Computed values

[DFT-HSE06] MgNi2O4 (C2/m, No. 12): highest spin magnetic moment among all atomic sites = 0.914 Bohr magnetons
[HSEsol] VTeI (P21/m, No. 11) (remark: doubtful: the run may have ended in a false, metastable or unconverged electronic or spin state): highest spin magnetic moment among all atomic sites = 2.205 Bohr magnetons
[PBEsol+U] dicalcium manganate (Pbam, No. 55), (010) surface, film thickness 13.9 Å: highest spin magnetic moment among all atomic sites = 3.198 Bohr magnetons
[DFT-HSE06] karelianite (vanadium(III) oxide), (11-20) surface, film thickness 4.8 Å: highest spin magnetic moment among all atomic sites = 1.939 Bohr magnetons
[DFT-PBEsol] trirutile Ta2VO6 (remark: not the ground state; doubtful: the moment doesn't fit the electron count, so bands are partly filled on this k-mesh): highest spin magnetic moment among all atomic sites = 1.951 Bohr magnetons
[rev-vdW-DF2+U] Mn3Sn2S2 (R-3m, No. 166) (remark: doubtful: the moment doesn't fit the electron count, so bands are partly filled on this k-mesh): highest spin magnetic moment among all atomic sites = 3.434 Bohr magnetons
[HLE16] copper niobate (P-1, No. 2), (100) surface, film thickness 7.3 Å (remark: not the ground state): highest spin magnetic moment among all atomic sites = 0.485 Bohr magnetons
[DFT-r2SCAN] CaMnF6 (C2/m, No. 12), (010) surface, film thickness 11.4 Å (remark: doubtful: the result may have an error that comes from the set-up or the analysis): highest spin magnetic moment among all atomic sites = 2.546 Bohr magnetons
[DFT-r2SCAN] CsErS2 (R-3m), (11-20) surface, 4.0 Å film: highest spin magnetic moment among all atomic sites = 2.924 Bohr magnetons
[DFT-PBEsol] In4Ga3AlP8 (Pm, No. 6), neutral vacancy on the In sublattice (site 1 of 4), 32-atom supercell: highest spin magnetic moment among all atomic sites = 0.322 Bohr magnetons
[DFT-PBEsol] CrSbS3 (Pnma): highest spin magnetic moment among all atomic sites = 2.712 Bohr magnetons; vs measured: ordered moment 2.37 μB (for Cr, neutron powder diffraction)
[DFT-PBEsol] LiH2AsOF6 (Imma), neutral Li vacancy, 44-atom cell (remark: doubtful: differences from other cells or methods may come from unequal k-meshes, smearings or other settings): highest spin magnetic moment among all atomic sites = 0.161 Bohr magnetons